Simulation summary

compound	space group	case	functional	formation energy from the elements [eV atom⁻¹]	measured
Nb$_{4}$Ir$_{3}$B$_{6}$ (niobium iridium boride)	No. 187	without spin polarization	r2SCAN	-0.49	-
Si3N4	P63/m	-	r2SCAN	-1.22	Si3N4 (P63): formation enthalpy = -828 kJ/mol, or -1.226 eV/atom (powder, 298.15 K, fluorine combustion calorimetry)
CsLa$_{3}$Al$_{2}$Si$_{2}$Te$_{2}$	No. 166	-	r²SCAN+rVV10	-1.06	-
ZnCrO$_{4}$ (zinc chromium oxide)	No. 82	-	r²SCAN+rVV10	-1.71	-
LiSiB$_{6}$	No. 166	-	r2SCAN	-0.12	-
KTi8O8N4	P-3m1, no. 164	-	r2SCAN	-2.65	-
CuZnTeI	No. 160	-	r²SCAN+rVV10	-0.34	-
BeAlB$_{3}$O$_{7}$	No. 20	-	HSE06	-2.67	-
K$_{3}$Dy(AsO$_{4}$)$_{2}$	No. 164	-	HSE06	-2.10	-
CuSb	P63/mmc	-	r2SCAN	0.04	-
cristobalite-type PON	No. 24	-	r2SCAN	-1.28	PON (alloy, I-42d): formation enthalpy = -371.7 kJ/mol (298 K, high-temperature solution calorimetry in sodium molybdate melt)
Zn$_{2}$Fe$_{3}$RhO$_{8}$ (zinc iron rhodium oxide)	No. 212	-	r²SCAN+U	-1.60	-
Sc$_{2}$ZrGe$_{3}$ (scandium zirconium germanide)	No. 62	-	r2SCAN	-0.87	-
BaLaBeO3F	C2/m	-	r²SCAN+rVV10	-3.32	-
Ir$_{4}$B$_{3}$ (iridium boride)	No. 71	-	r2SCAN	0.01	-
NdCu3Se2S	Pnma, no. 62	-	HSE06+D3	-0.96	-
ScMoAs$_{22}$Te$_{12}$Se$_{24}$	No. 6	-	r²SCAN+rVV10	-0.18	-
ZnSi$_{2}$N$_{2}$	No. 61	-	r²SCANh	-0.58	-
ScW$_{3}$N$_{6}$ (scandium tungsten nitride)	No. 193	-	r2SCAN	-0.69	-
Ag$_{2}$TeO$_{3}$	No. 14	-	HSEsol	-0.56	-
Ti2FeAl3	R-3m	-	r2SCAN	-0.37	-
Ca$_{23}$PtSb$_{8}$(BO$_{3}$)$_{8}$	No. 187	-	r²SCANh	-2.51	-
Cd(NH3)2Cl2	C2/m	-	r²SCAN+rVV10	-0.74	Cd(NH3)2Cl2 (Cmmm): formation enthalpy = -152 kcal/mol (298 K)
Cd$_{2}$C$_{2}$O$_{3}$SI$_{4}$	No. 1	-	r2SCAN	-0.83	-